Simulation summary

Cd1 Cl2 in R3̄m, No. 166 by r²SCAN+rVV10 → density 4.11 g/cm³, energy above competing phases -123 meV/atom, cohesive energy 2.75 eV/atom; vs expt.: density = 4.05 g/cm³ (298 K), cohesive energy = 2.57 eV per atom (heats of formation)
Cd1 H1 Sb1 Sr1 in P3m1, No. 156, (011̄1)-oriented surface by r²SCAN+rVV10 (remark: may be polar) → surface energy 0.8 J/m2
Ga3 Ni1 Sc2 in Cm, No. 8 by r²SCAN → shear modulus 59 GPa, Young's modulus 149 GPa
Mg3 Pd1 in P6₃/mmc, No. 194 by r²SCAN → volume 19 Å³/atom; vs expt.: Mg3 Pd1 (P63cm): volume = 19.39 Å³/atom (293 K, diffraction)
O13 S5 Sc2 in P1̄, No. 2 by r²SCAN+rVV10 → volume 13 Å³/atom
O6 Rh1 Sc3 in R3̄, No. 148 by r²SCAN+rVV10 → net moment 0.0 μB/atom
Ir1 O2 in P4₂/mnm, No. 136 by r²SCAN → density 11.70 g/cm³, cohesive energy 5.22 eV/atom, states at Fermi level 0.469 per eV per atom; vs expt.: density = 11.7 g/cm³, cohesive energy = 4.6736 eV per atom (tetragonal, 0 K)
TaSb in P213 by HSE06 → calculated band gap 0.0 eV
In3 Si1 Zr5 in P6₃/mcm, No. 193, (101̄0)-oriented surface by r²SCAN+rVV10 → work function 4.6 eV
Pa5 Sc3 in P4/mmm, No. 123, (001)-oriented surface by r²SCAN → surface energy 1.2 J/m2
Au1 Rh1 Sn2 in P3̄m1, No. 164, (011̄1)-oriented surface by r²SCAN → work function 4.5 eV
S1 Se7 Zn8 in F4̄3m, No. 216, As replacing S by r²SCAN, against HSE06's band edges → defect's acceptor level, above the valence-band top 0.73 eV, defect's deepest level, from the nearer band edge 0.73 eV